First-principles data

Q: What does PBEsol+U give for VMg₂O₄ (No. 227) (↑↓↑↓ spin stacking of (001) planes)?
A: The net spin moment is 0.00 μB per atom.

Q: What does DFT (PBEsol) give for HfCSi₄N₈ (No. 6)?
A: The hole conductivity effective mass (directional harmonic mean) is 1.192 m0.

Task: estimate the HSE06+D3(BJ) result for NbSTe (F-43m).
Answer: calculated bandgap 0.00 eV

Task: estimate the DFT (PBE) result for ZnCu₂Ni (No. 123).
Answer: DOS within ~0.2 eV of EF 0.289 states/eV per atom and average electron speed at the Fermi level 6.238 10⁵ m/s

In the lab, unstrained TiN (rock-salt (B1), Fm-3m) shows a band gap of 0 eV (a metal, no gap).
Task: estimate the DFT (PBE) result for rock salt titanium nitride (-2% equibiaxial strain in (001)).
Answer: calculated bandgap 0.00 eV

Experimentally, NiTe (NiAs type, P63/mmc) has a formation enthalpy of -8.52 kcal/mol (298 K).
Q: What does revTPSS give for NiTe (P63/mmc) (remark: doubtful: it includes the strain energy of another functional's geometry)?
A: The enthalpy of formation is -0.12 eV atom⁻¹.

Q: What does PBE+U give for SnTi₂Pb₃O₉ (No. 6) (remark: doubtful)?
A: The electron band mass is 0.46 m0.

Q: What does DFT-LDA give for TaFeSr₂O₆ (No. 123) (+1.6% strain applied along the [100] axis)?
A: The DOS within ~0.2 eV of EF is 0.277 states/eV per atom, the spin polarization near EF is -42.18 % and the maximum site-projected spin moment is 3.162 μB.

Task: estimate the PBE+D3(BJ) result for SnI4 (P2/c).
Answer: avg. 1NN shell distance (I site) 2.919 Å

Q: What does DFT (PBEsol) give for BiNi₂Y₅ (No. 140)?
A: The a-axis lattice constant is 7.599 Å, the lattice parameter c is 13.34 Å, the theoretical density is 6.647 g cm⁻³ and the mean nearest-neighbour (NN) spacing is 2.897 Å.

Task: estimate the DFT (PBE) result for SnAu₂InAg (No. 156) (-2.4% equibiaxial strain in (10-10)).
Answer: DOS within ~0.2 eV of EF 0.354 states/eV per atom and mean in-plane normal stress in the tension-positive convention -0.280 GPa

Q: What does PW91 give for TiTaSiGe (Pmmm)?
A: The DOS within ~0.2 eV of EF is 0.480 states/eV per atom.

Task: estimate the DFT (PBE) result for NiPtFeRe (No. 47) (remark: not the ground state).
Answer: theoretical density 15.71 g cm⁻³, mean nearest-neighbour (NN) spacing 2.588 Å, a-axis lattice constant 3.485 Å, unit-cell edge length b 3.828 Å, lattice parameter c 3.928 Å and average distance from the Re site to its 12 nearest neighbors 2.652 Å

Q: What does PBE+D3(BJ) give for ordered W₀.₅Mo₀.₅SSe (No. 187) (+1.5% strain applied along the [1-100] axis)?
A: The volume is 18.7 Å³ per atom.

Task: estimate the DFT (PBE) result for ordered Sn₀.₂₅Si₀.₇₅C (No. 215) (+1.6% strain applied along the [111] axis).
Answer: electron band mass 0.54 m0

Q: What does GW (G0W0@PBE) give for Hf₂BiKO₆ (No. 38) (pressure: 8 GPa)?
A: The calculated bandgap is 4.99 eV.

Task: estimate the WC result for orthorhombic osmium diboride (No. 59) (remark: doubtful: it includes the strain energy of another functional's geometry).
Answer: enthalpy of formation -0.26 eV atom⁻¹

Experimentally, Co2Ti (Fd-3m) has a volume of 12.55 Å³/atom (diffraction).
Q: What does DFT (PBE) give for C15 Co₂Ti?
A: The volume is 12.3 Å³ per atom.

Q: What does GFN1-xTB (tight binding) give for copper(II) chloride (No. 225)?
A: The DOS within ~0.2 eV of EF is 2.672 states/eV per atom, the average electron speed at the Fermi level is 0.674 10⁵ m/s and the ΔE relative to P4/mmm is 113.0 meV/atom.

Task: estimate the DFT (r2SCAN) result for SnAuMgLi (No. 216).
Answer: DOS within ~0.2 eV of EF 0.147 states/eV per atom

Task: estimate the DFT (PBEsol) result for ordered Hf₀.₅Zr₀.₅ (No. 187) ((0001) in-plane biaxial strain of +3%, no out-of-plane cell relaxation).
Answer: DOS within ~0.2 eV of EF 0.913 states/eV per atom, energy difference ΔE with respect to the unstrained lattice 27.73 meV/atom and mean in-plane normal stress in the tension-positive convention 6.345 GPa

Q: What does DFT (PBEsol) give for MoCrN₂ (No. 25) (remark: without LO-TO splitting)?
A: The maximum zone-center phonon frequency (no LO-TO splitting) is 646 1/cm.

Task: estimate the DFT (r2SCAN) result for Mn₃CuLi₂O₈ (No. 166) (remark: doubtful).
Answer: DOS within ~0.4 eV of EF 0.176 states/eV per atom and spin polarization near EF -88.44 %

Experimentally, unstrained ZnO (P63mc) has a volume of 11.90 Å³/atom (293 K, diffraction).
Q: What does PET-MAD-S 1.6+D3(BJ) (machine-learned potential) give for ZnO (F-43m) (-0.8% uniaxial strain along [111])?
A: The volume is 11.6 Å³ per atom.

Q: What does DFT (PBE) give for cubic TiSnO₃?
A: The volume is 12.3 Å³ per atom.

Task: estimate the DFT (PBEsol) result for fcc aluminum (+2% strain applied along the [111] axis).
Answer: DOS within ~0.2 eV of EF 0.394 states/eV per atom, average electron speed at the Fermi level 15.04 10⁵ m/s, energy difference ΔE with respect to the unstrained lattice 1.364 meV/atom and uniaxial normal stress (compression negative) 2.185 GPa

Task: estimate the DFT (PBEsol) result for an ultrathin sheet of WPCl (remark: without LO-TO splitting).
Answer: maximum zone-center phonon frequency (no LO-TO splitting) 404 1/cm

Task: estimate the DFT (r2SCAN) result for BiZn₃ (No. 139).
Answer: theoretical density 8.521 g cm⁻³, mean nearest-neighbour (NN) spacing 3.028 Å, a-axis lattice constant 4.305 Å, lattice parameter c 8.521 Å and average distance from the Bi site to its 12 nearest neighbors 3.034 Å

Task: estimate the DFT (PBEsol) result for ordered Ge₀.₅Sn₀.₅S₂ (No. 82).
Answer: hole conductivity effective mass (directional harmonic mean) 0.568 m0, isotropic shear modulus μ (Hill approximation) 10.15 GPa, VRH Young's modulus 25.35 GPa, elastic constant C11 31.14 GPa and elastic constant C12 0.16 GPa

As measured, unstrained SrTiO3 (perovskite, Pm-3m) has a smallest direct gap of 3.75 eV (ellipsometry).
Q: What does GW (G0W0@PBE) give for cubic SrTiO3 (Pm-3m) (-3% uniaxial strain along [111])?
A: The calculated Eg (direct) is 3.490 eV.

Task: estimate the DFT (PBE) result for AlAgCoSb (No. 31).
Answer: DOS within ~0.2 eV of EF 0.556 states/eV per atom

Task: estimate the MACE-MPA-0 (machine-learned potential) result for La4PdCoO8 (C2/m).
Answer: softest optical mode frequency at q = 0 (negative if unstable) -159.5 1/cm